Computed values

Ta2NiAs (P21/m) / MACE-MPA-0 (machine-learned potential) / volume: 15 Å³ per atom
rhombohedral ordered Ba₀.₅Sr₀.₅In (R3m) / HSEsol / volume: 38 Å³ per atom
Sr2Ag2ZrSe4S (Cm) / DFT-r2SCAN / volume: 25 Å³ per atom
Mg2Cd2ZnS5 (P1), P1 order with 50% unlike pairs / DFT-HSE06 / volume: 23 Å³ per atom
monoclinic Sc₂In₂Al₃Sb₇ (Cm) / DFT-r2SCAN / volume: 26 Å³ per atom
rock-salt InN, (001) in-plane biaxial strain of -0.8% / GFN1-xTB (tight binding) / volume: 14 Å³ per atom [expt.: unstrained InN (P63mc): volume = 15.39 Å³/atom (diffraction)]
monoclinic Rh₂Pt₅ (C2/m), +1% strain applied along the [100] axis / DFT-PBEsol / volume: 15 Å³ per atom
orthorhombic V₃B₄ (Immm) / DFT-r2SCAN / volume: 8 Å³ per atom [expt.: volume = 8.52 Å³/atom (diffraction)]
orthorhombic ordered In₀.₆Al₀.₄P₀.₆Sb₀.₄ (Imm2) / TM / volume: 26 Å³ per atom
rhombohedral HfHgS₂ (R3̄m) / PET-OMAD-S (machine-learned potential) / volume: 24 Å³ per atom
orthorhombic ordered Mg₀.₅Cd₀.₅Te (Amm2) / PET-MAD-S 1.6 (machine-learned potential) / volume: 35 Å³ per atom
orthorhombic Sn₂C₃ (Imma) / r2SCAN+D3(BJ) / volume: 19 Å³ per atom
orthorhombic Hf₂Pt₃Cu₃ (Pmmm) / MACE-MPA-0 (machine-learned potential) / volume: 15 Å³ per atom
monoclinic BaVAs₂O₈ (C2/m) / DFT-PBEsol / volume: 14 Å³ per atom [expt.: BaVAs2O8 (P21/c): volume = 13.99 Å³/atom (diffraction)]
monoclinic YSc₄InN₆ (P2/m) / PET-MAD-S 1.6 (machine-learned potential) / volume: 12 Å³ per atom
tetragonal K₂BaIrO₄ (I4̄m2), (001) in-plane biaxial strain of -1% / DFT-HSE06 / volume: 18 Å³ per atom
triclinic ordered Ba₂GeN₂BrI₀.₅Cl₀.₅ (P1) / DFT-HSE06 / volume: 29 Å³ per atom
tetragonal HfAlN (P4/nmm) / DFT-HSE06 / volume: 13 Å³ per atom
orthorhombic ordered TiI₂.₅Br₀.₅ (Amm2) / rev-vdW-DF2 / volume: 34 Å³ per atom
cubic UAl₂ (Fd3̄m), +3% strain applied along the [001] axis / CHGNet 0.3.0 (machine-learned potential) / volume: 19 Å³ per atom
orthorhombic KAsHf₂O₆ (Amm2) / DFT-r2SCAN / volume: 14 Å³ per atom
tetragonal CeSF (P4/nmm), (001) in-plane biaxial strain of -0.75% / DFT-PBEsol / volume: 17 Å³ per atom [expt.: unstrained CeSF (P4/nmm): volume = 18.58 Å³/atom (diffraction)]
tetragonal Fe₄IrMnSi₂ (P4̄m2) / DFT-r2SCAN (remark: doubtful) / volume: 12 Å³ per atom
2H-TaS₂ / HSE06+D3(BJ) / volume: 18 Å³ per atom [expt.: volume = 19.18 Å³/atom (diffraction)]
hexagonal Hf₆CrSn₂ (P6̄2m), (101̄0) in-plane biaxial strain of +2.4% / DFT-r2SCAN / volume: 21 Å³ per atom
Ag2HgGeSeTe3 (P1) / DFT-r2SCAN / volume: 31 Å³ per atom
monoclinic Pb₂SnZnS₄ (Pm), external pressure of 4 GPa / DFT-r2SCAN / volume: 25 Å³ per atom
rhombohedral KBe₂BO₃F₂ (R32) / DFT-PBEsol / volume: 12 Å³ per atom [expt.: volume = 11.78 Å³/atom (diffraction)]
FePtPdCo (I-4m2) / SOGGA / volume: 13 Å³ per atom
hexagonal MoCu₅ (P6̄2m) / EAM (force field) / volume: 13 Å³ per atom
MgHg2Te3 (P-3m1) / mBEEF / volume: 27 Å³ per atom
Mo3Ag4Cu (P2/m) / DFT-r2SCAN / volume: 16 Å³ per atom